Calculated properties

crystal  symmetry  system  method  remark  result  expt.
SrAc5Te8 (strontium actinium telluride)  I-4, tetragonal  -  r2SCAN+rVV10  -  net magnetic moment μ 0.0 Bohr magnetons per atom  -
SnHgCu2Se2S2  C2, monoclinic  interstitial platinum atom (Pt_i)  r2SCAN, against HSE06's band edges  -  donor level below the CBM 0.32 eV; energy separation between the deepest defect level and the nearest band edge 0.19 eV  -
ErMnGe (erbium manganese germanide)  Pnma, orthorhombic  (210) surface  r2SCAN meta-GGA  -  γ_surf 1.3 J m⁻²  -
AgHg2InSe4 (silver mercury indium selenide)  I-4, tetragonal  -  HSE06 hybrid DFT  -  calculated minimum direct energy gap 0.36 eV; calculated SOC-corrected band gap 0.26 eV  -
Sr2SnSe4 (strontium tin selenide)  Ama2, orthorhombic  -  r2SCAN+rVV10  -  ρ 4.79 g cm⁻³; decomposition energy (negative if stable) 13 meV/atom; atomization energy per atom 4.12 eV/atom  -
In17WMo3O36 (indium tungsten molybdenum oxide)  P1, triclinic  (01-2) surface  r2SCAN meta-GGA  may be polar  γ_surf 1.0 J m⁻²  -
double perovskite NbLuCa2O6 (111)  -  -  r2SCAN meta-GGA  -  γ_surf 1.3 J m⁻²  -
ordered Hf0.75Ti0.25O2  I-42m, tetragonal  yttrium atom occupying a hafnium lattice site (Y_Hf)  the study of a defect (r2SCAN, against HSE06's band edges, with one trapped carrier's self-interaction removed)  -  E_f(defect) at EF = (EV + EC)/2 for the most favorable chemical potentials -0.17 eV  -
BiCu3S4 (bismuth copper sulfide)  Pmn21, orthorhombic  (010) surface  BEEF-vdW, on RPBE's structures  -  H adsorption energy (BEEF-vdW) -0.33 eV; CH3 adsorption energy (BEEF-vdW) 0.39 eV; BEEF-vdW adsorption energy of H relative to that of CH3 -0.72 eV  -
CuNbTe2 (copper niobium telluride)  P21/m, monoclinic  -  r2SCAN+rVV10  -  elongation of the equilibrium morphology 1.12; degree of flatness of the equilibrium particle shape 1.73; Wulff area ratio A_{hkl}/A_total for the dominant form 45 %; weighted surface energy of the Wulff shape 0.61 J m⁻²; ΔEf (5 nm particle) -0.284 eV/atom; sphericity of the equilibrium crystal shape 0.84  -
AgMg2InTe4 (silver magnesium indium telluride)  I-42m, tetragonal  -  derived from HSE06, and from the study of doping limits (r2SCAN, against HSE06's band edges)  -  doping-limit window width 1.01 eV  -
Sr2ScSbO6  P21/c  neutral Sc vacancy  r2SCAN+rVV10  -  net magnetic moment of the vacancy supercell relative to the pristine supercell 1 Bohr magnetons  -
intermetallic LaZnGa  P63/mmc, hexagonal  compare: structure  DFT-LDA  -  DFT-LDA bandgap Eg 0.00 eV  -
Sb2AsSe  Cm, monoclinic  -  r2SCAN+D4  -  B0 41 GPa  -
NaPt4S8 (sodium platinum sulfide)  R-3m, rhombohedral  neutral platinum vacancy (V_Pt), in the platinum-rich limit  r2SCAN meta-GGA  -  E_form 0.9 eV  -
Mg3RuO6 (magnesium ruthenium oxide)  R-3, rhombohedral  -  r2SCAN meta-GGA  -  net magnetic moment μ 0.2 Bohr magnetons per atom  -
Ca7Sn16IrO32 (calcium tin iridium oxide)  P1, triclinic  -  HSE06 hybrid DFT  -  calculated electronic band gap 2.7 eV  -
Ba3Y2O6 (barium yttrium oxide)  I4/mmm, tetragonal  -  HSE06 hybrid DFT  -  calculated minimum direct energy gap 3.99 eV  -
MgInF5 (magnesium indium fluoride)  C2/c, monoclinic  -  r2SCAN meta-GGA  -  average volume per atom 14 Å³ per atom  -
Cd2ZnO3 (cadmium zinc oxide)  Cmc21, orthorhombic  (110) surface  r2SCAN meta-GGA  -  γ_surf 1.0 J m⁻²  -
W2OsB2  Pnnm  (031) surface  r2SCAN meta-GGA  -  γ_surf 2.7 J m⁻²  -
CuAu-I Ga0.5Al0.5As  -  -  HSEsol  -  E_form -0.5 eV/atom  -
Ba2Pd5Au12  R-3m  compare: mixture  RPBE  -  RPBE equilibrium volume 20.71 Å³ per atom; RPBE formation energy -0.347 eV/atom  -
intermetallic TaCuGa2 (101)  I4/mmm, tetragonal  -  r2SCAN meta-GGA  perhaps lowered by a distortion  γ_surf 0.8 J m⁻²  -
Gd2BiO2 (gadolinium bismuth oxide)  I4/mmm, tetragonal  -  r2SCAN, harmonic  -  lowest zone-center optical phonon frequency from r2SCAN (imaginary modes shown as negative) 55 cm⁻¹; highest optical phonon frequency at the Gamma point calculated with r2SCAN without LO/TO splitting 510 cm⁻¹; min. cell-doubling phonon freq. (r2SCAN, imaginary as negative) 32 cm⁻¹; r2SCAN imaginary soft-mode frequency (most negative value, 0 if none) 0 cm⁻¹; max. phonon freq. (r2SCAN) 583 cm⁻¹; r2SCAN phonon frequency averaged over all modes 232 cm⁻¹  -
Ni2In-type calcium fluoride  P63/mmc, hexagonal  -  r2SCAN meta-GGA  -  average volume per atom 12 Å³ per atom  CaF2 (Fm-3m): volume = 13.59 Å³/atom (diffraction)
Sc2Ti2N3 (scandium titanium nitride)  C2/m, monoclinic  -  r2SCAN meta-GGA  -  shear modulus 138 GPa; modulus of elasticity in tension 332 GPa  -
Y15FeO32 (20-1)  Cm, monoclinic  -  r2SCAN meta-GGA  -  γ_surf 1.0 J m⁻²  -
PbBi2Te4  R-3m  (0001) surface  r2SCAN+rVV10  -  electron affinity (semilocal DFT) 4.35 eV; ionisation potential from a semi-local functional 4.99 eV  -
stibnite-type BiSbSe3  -  -  HSE06 hybrid DFT  -  calculated electronic band gap 1.3 eV  -
Sc3IrO6 (scandium iridium oxide)  R-3, rhombohedral  -  HSE06 hybrid DFT  -  calculated minimum direct energy gap 3.88 eV; calculated SOC-corrected band gap 3.70 eV; ρ 6.03 g cm⁻³; decomposition energy (negative if stable) 33 meV/atom  -
Ti4VGe3 (titanium vanadium germanide)  P-31m, trigonal  -  DFT (PBEsol)  -  shear modulus 82 GPa; modulus of elasticity in tension 209 GPa  -